Calculated properties

| compound | space group | system | expt. | functional | volume [Å³ per atom] |
|---|---|---|---|---|---|
| ordered InP0.75As0.25 | Amm2 | - | - | GFN1-xTB (tight binding) | 26.9 |
| cubic O3SrTi | Pm-3m | - | volume 11.85 Å³/atom (diffraction) | CHGNet 0.3.0 (machine-learned potential) | 12.3 |
| AlIn | P4/mmm | - | - | GGA-PBE | 22.2 |
| BeLa3PS4 | P-43m | +1.2% equibiaxial strain in (111) | - | PET-OMAD-S (machine-learned potential) | 25.1 |
| MgHgI4 | P-4m2 | +1.5% biaxial strain in the (001) plane | - | optB88-vdW | 40.8 |
| ScIn2AlO6 | Cm | -1% biaxial strain in the (010) plane | - | SevenNet-0+D3(BJ) (machine-learned potential) | 11.8 |
| galena (PbS) | Fm-3m | +1.2% uniaxial strain along [001] | unstrained PbS (Fm-3m): volume 26.15 Å³/atom (diffraction) | PET-OMat-S (machine-learned potential) | 27.3 |
| Bi2Se3 | C2/c | - | Bi2Se3 (R-3m): volume 28.38 Å³/atom (diffraction) | MACE-MPA-0+D3(BJ) (machine-learned potential) | 27.8 |
| Br2Cl2Ti | Cmmm | - | - | LDA | 32.6 |
| Co3Ge2Pd2Si3 | Cmmm | - | - | SevenNet-l3i5 (machine-learned potential) | 13.9 |
| ordered W0.5Mo0.5O3 | P4/mmm | pressurized to 2.5 GPa | - | GGA-PBE | 13.8 |
| ordered GeSe0.25Te0.75 | C2/m | pressurized to 2 GPa | - | LDA | 23.6 |